We ran rMGGAC on As2OSeS in No. 1 and found that its conduction-band effective mass is 0.31 m_0.
We ran PBEsol on YTa3Al8 in No. 160 and found that its intrinsic resistivity at 300 K is 56 μΩ cm.
We ran PBEsol on Gd2S3-type Sc2O3 in Pnma (remark: without LO-TO splitting) and found that its highest Γ-point phonon frequency is 667 1/cm. Experimentally, Sc2O3 (Ia-3) has a highest zone-centre phonon of 669 cm⁻¹ (powder, Raman).
We ran AM05 on BaMgHg2Al2 in No. 164 and found that its N(E) within ~0.2 eV of EF is 0.406 states/eV per atom.
We ran r²SCAN on Ru3CuAl4 in No. 123 and found that its a-axis lattice constant is 4.192 Å, its lattice parameter c is 5.994 Å, its calculated density is 7.482 g/cc and its average nearest-neighbour interatomic distance is 2.562 Å.
We ran HSE06 on MgSiO3 in No. 148 (in the unit cell of MgGeO3) and found that its calculated Eg is 6.5 eV. Experimentally, unstrained MgSiO3 (enstatite, Pbca) has a band gap of 8.8 eV (300 K, normal-incidence specular reflectance).
We ran HSE06 on MgTi2Zr in P4mm (remark: doubtful) and found that its average Fermi velocity is 2.051 10⁵ m/s.
When Cl in No. 64 (under 8 GPa pressure) is calculated with HSE06+D3, the lowest ω_opt(Γ) (< 0 if imaginary) is 71.82 1/cm.
We ran MACE-MPA-0 (machine-learned potential) on Cu2HgSnS4 in I-42m (+0.75% biaxial strain in the (001) plane) and found that its elastic strain energy is 0.429 meV/atom and its avg. in-plane stress (+ = tension) is 0.420 GPa.
When CdZn3Se2Te2 in No. 8 (+3.6% equibiaxial strain in (001), other strain components zero) is calculated with AM05, the calculated direct band gap is 0.340 eV.
We ran r²SCAN on Nb4Co5Ir3 in No. 10 and found that its magnetic moment is 0.7 μB per atom.
When YHfCu in No. 129 is calculated with PBEsol (remark: without LO-TO splitting), the highest Γ-point phonon frequency is 192 1/cm.
We ran PET-MAD-S 1.6 (machine-learned potential) on Zr5Ag in No. 123 and found that its formation energy from the elements is 0.0 eV atom⁻¹.
We ran HISS on CuPdAs in P4/nmm and found that its lowest ω_opt(Γ) (< 0 if imaginary) is 55.97 1/cm.
When beta-cristobalite SiO2 in No. 122 ([110] axis strained uniaxially by +1%) is calculated with PBEsol, the average volume per atom is 15 Å³ per atom. In experiments on unstrained SiO2 (P3221), the volume is 12.56 Å³/atom (diffraction).
We ran LDA on B2 TiCo in Pm-3m (+2% biaxial strain in the (110) plane) (remark: doubtful) and found that its elastic strain energy is 6.439 meV/atom and its avg. in-plane stress (+ = tension) is 4.391 GPa.
When rock salt MgSe in No. 225 ([111] axis strained uniaxially by -0.75%) is calculated with HSE06, the calculated Eg is 2.6 eV. Experiment gives unstrained MgSe (zinc blende, F-43m) a band gap of 4.05 eV (300 K).
When Zr3NbC2N2 in P-6m2 is calculated with PET-OMAD-S (machine-learned potential), the G_Hill is 148.2 GPa, the isotropic Young's modulus in the Voigt–Reuss–Hill (VRH) scheme is 367.8 GPa, the elastic constant C11 is 442.2 GPa, the elastic constant C12 is 146.4 GPa, the elastic constant C13 is 113.4 GPa and the elastic constant C33 is 494.5 GPa.
We ran PET-OMAD-S (machine-learned potential) on La2Al2TeSe3 in No. 6 and found that its lowest ω_opt(Γ) (< 0 if imaginary) is 66.78 1/cm.
When K2InGaH4 in No. 38 is calculated with HSE06, the calculated Eg is 1.6 eV.
We ran PBEsol+DMFT on MnFe2Co in R-3m and found that its max. long-lived d moment (PM state) is 3.052 μ_B and its highest instantaneous on-site magnetic moment of the d electrons is 3.370 μ_B.
We ran r²SCAN on Sr2BaAl in P4mm and found that its a-axis lattice constant is 4.158 Å, its lattice parameter c is 10.55 Å, its calculated density is 3.090 g/cc and its average nearest-neighbour interatomic distance is 3.646 Å.
When HfTi5Fe4Ni2 in I4/mmm is calculated with LDA, the N(E) within ~0.4 eV of EF is 0.990 states/eV per atom.
We ran r²SCAN+SOC on Lu2AgC in No. 166 and found that its N(E) within ~0.2 eV of EF is 0.775 states/eV per atom and its average Fermi velocity is 3.549 10⁵ m/s.
We ran PBEsol on In4NP2As in No. 6 and found that its highest zone-center phonon frequency of the computed cell is 484.5 1/cm.
We ran PBEsol+DMFT on W2MoC2Si in No. 8 and found that its max. long-lived d moment (PM state) is 0.014 μ_B, its highest instantaneous on-site magnetic moment of the d electrons is 1.703 μ_B and its quasiparticle mass enhancement is 1.028.
We ran HSE06 on IrIn2 in No. 12 ((001)-plane biaxial strain: +4.5%) and found that its N(E) within ~0.2 eV of EF is 0.381 states/eV per atom, its elastic strain energy is 30.49 meV/atom and its avg. in-plane stress (+ = tension) is 4.260 GPa.
We ran PBEsol on Mg2AlNbO6 in Fm-3m and found that its average volume per atom is 11 Å³ per atom.
When Ti2WAl9 in Fmmm is calculated with r²SCAN, the formation energy from the elements is -0.4 eV atom⁻¹.
When BaMgHfSe4 in No. 125 is calculated with r²SCAN (remark: doubtful), the orientationally averaged effective hole mass (harmonic average) is 1.431 m_0.
When cubic perovskite CaZrO3 is calculated with PBEsol, the lowest ω_opt(Γ) (< 0 if imaginary) is -176.7 1/cm, the one-third of the trace of the high-frequency dielectric tensor is 4.684, the polarization-averaged long-wavelength refractive index is 2.164 and the birefringence (ne − no) is 0.000. When CaZrO3 (orthorhombic perovskite, Pnma) is measured, the refractive index is 2.05 (at 589 nm, least principal value).
When Ba2TiPtO6 in No. 225 is calculated with PBEsol, the G_Hill is 96.42 GPa, the isotropic Young's modulus in the Voigt–Reuss–Hill (VRH) scheme is 245.8 GPa, the elastic constant C11 is 313.5 GPa, the elastic constant C12 is 115.6 GPa and the elastic constant C44 is 94.75 GPa.